Calculated properties

At the DFT-PBE level, a neutral Cd-on-Hg antisite in CdHgSSe (space group R3m) (28-atom cell) shows an average outward displacement of the defect's nearest neighbors of -0.022 Å and a maximum host-atom displacement of 0.024 Å. According to DFT-PBEsol, FeIn$_{2}$O$_{4}$ (space group Fd$\bar{3}$m) has a net magnetic moment μ of 0.59 μB/atom. At the DFT-r2SCAN level, B$_{2}$NP(11$\bar{2}$0) surface (space group P3m1) (8.7 Å thick film) shows an ionization energy of 4.85 eV. According to DFT-PBEsol, As$_{4}$CZr$_{4}$(1 0 0) surface (space group I4/mmm) (9.3 Å thick film) has an electron affinity (EA) of 4.22 eV. At the DFT-PBE level, L10 PdAu (space group P4/mmm) (remark: doubtful) shows a mean density of states in a window of roughly ±0.4 eV centred on E$_{F}$ of 0.742 states/eV per atom. At the DFT-PBE level, ordered ScAl$_{0.5}$Ga$_{0.5}$O$_{3}$ (space group R3) shows a m$_{e}$* of 2.62 mₑ. At the SevenNet-l3i5 (machine-learned potential) level, AlInO$_{3}$ (space group R3c) shows a mean atomic volume of 10.6 A^3/atom. According to DFT (LDA), AlIn$_{2}$P$_{3}$(1 0 0) surface (space group I$\bar{4}$m2) (4.1 Å thick film) (remark: doubtful: it includes the strain energy of another functional's geometry) has a surface energy γ of 0.73 J/m2. According to r2SCAN+D3(BJ), C$_{3}$HfNbTa(0 1 0) surface (space group Imm2) (11.2 Å thick film) has a work function Φ of 3.34 eV. At the DFT-PBEsol level, ordered Si$_{0.5}$Sn$_{0.5}$(0001) surface (space group R$\bar{3}$m) (hydrogen-terminated film, 13.7 Å thick) shows an ionization energy of 4.54 eV. According to PBE+D3(BJ), a neutral Te vacancy (site 4 of 4) in HfSTe (space group P3m1) (36-atom cell) has an average outward displacement of the defect's nearest neighbors of 0.297 Å and a maximum host-atom displacement of 0.340 Å. According to DFT (LDA), In$_{3}$PSb$_{2}$(0 1 0) surface (space group Imm2) (20.1 Å thick film) has an electron affinity (EA) of 4.56 eV. According to DFT (LDA), a sheet of GaNbS2Se2 (space group Pm) (1 layer) has a calculated electronic band gap of 0.00 eV. At the PBE+D3(BJ) level, K at the Ba position in AgBaBi (space group P6$_{3}$/mmc) (site fraction 1/8) (remark: doubtful: it includes the strain energy of another functional's geometry) shows an energy of substitution of 1.55 eV. At the HSE06+D3(BJ)-ATM level, NbO$_{4}$Y(1 0 0) surface (space group P2$_{1}$) (5.1 Å thick film) shows a calculated electronic band gap of 4.18 eV. Experiment gives bulk NbO4Y (C2/c) a band gap of 4.1 eV. According to WC, Cu$_{4}$NaO$_{3}$S (space group P3m1) has a mean density of states in a window of roughly ±0.4 eV centred on E$_{F}$ of 0.373 states/eV per atom. At the DFT (LDA) level, the (001) surface of MoPt (space group Pmma) (19.6 Å film) shows an average nearest-neighbor distance ⟨d$_{NN}$⟩ of 2.692 Å, a distance between the top and bottom atomic planes of the slab of 17.67 Å and a minimum distance between any two atoms of 2.660 Å. At the DFT-PBEsol level, MnS (space group Fm$\bar{3}$m) (remark: not the ground state) shows a lattice parameter a of 4.950 Å. Experimentally, it has a = 5.22 Å (α, cF8). At the DFT-PBEsol level, TiO2 (space group P3121) shows a lattice parameter a of 5.708 Å, a cell parameter along the c axis of 6.269 Å, a volumetric mass density of 2.249 g/cm^3, an average nearest-neighbor distance ⟨d$_{NN}$⟩ of 1.807 Å and a minimum distance between any two atoms of 1.807 Å. In experiments on TiO2 (phase not stated), the density is 4.23 g/cm³ (fully dense). According to PBE0@PBE, ordered Ge$_{0.5}$Si$_{0.5}$O$_{2}$(1 1 0) surface (space group C222$_{1}$) (14.9 Å thick film) has a calculated electronic band gap of 6.98 eV. According to DFT-HSE06, As at the S position (site 2 of 3) in ordered SnS$_{1.75}$Se$_{0.25}$ (space group R3m) (with 7.14% arsenic) (remark: doubtful: the k-mesh, or the interpolation on it, may be too coarse) has a total spin moment m$_{s}$ of the cell of 0.500 μB and a highest spin moment of any atom of 0.149 μB. At the RPBE level, Cd5ZnSSe5 (space group Cm) shows a bulk modulus K of 43 GPa. At the WC level, PtSe$_{8}$Sn$_{3}$ (space group R$\bar{3}$m) shows a m$_{e}$* of 0.50 mₑ. At the r2SCAN+rVV10 level, CsCl-type AlRu shows a mean density of states in a window of roughly ±0.4 eV centred on E$_{F}$ of 0.705 states/eV per atom. At the MACE-MPA-0+D3(BJ) (machine-learned potential) level, AlN$_{3}$ScY(11$\bar{2}$0) surface (space group P3m1) (4.7 Å thick film) shows a surface energy γ of 2.65 J/m2. According to DFT-PBEsol, geikielite (MgO$_{3}$Ti) (space group R$\bar{3}$) has a ΔH$_{f}$ of -3.08 eV atom⁻¹. Experiment gives it a formation enthalpy of -1570 kJ/mol (298 K, Kubaschewski's thermochemical tables). According to DFT-PBEsol, ferroelectric LiNbO$_{3}$(11$\bar{2}$0) surface (10.3 Å thick film) has an average nearest-neighbor distance ⟨d$_{NN}$⟩ of 1.877 Å, a distance between the top and bottom atomic planes of the slab of 9.612 Å and a minimum distance between any two atoms of 1.766 Å. According to MACE-MPA-0+D3(BJ) (machine-learned potential), a sheet of WSeS (space group C2/m) (1 layer) has an energy of cleavage of 0.52 J/m2. At the PET-OMAD-S (machine-learned potential) level, C$_{6}$Nb$_{3}$Ta$_{2}$V (space group C2/m) shows a ΔH$_{f}$ of -0.61 eV atom⁻¹. According to EAM (force field), D022 Al$_{3}$Ta(1 0 0) surface (9.7 Å thick film) has a surface energy γ of 1.05 J/m2. At the rVV10 level, Ge$_{2}$SbScTe$_{5}$ (space group P3m1) shows a lattice parameter a of 4.284 Å and a cell parameter along the c axis of 17.28 Å. According to PET-OMAD-S (machine-learned potential), AsCdPSn (space group R3m) has a bulk modulus K of 56 GPa.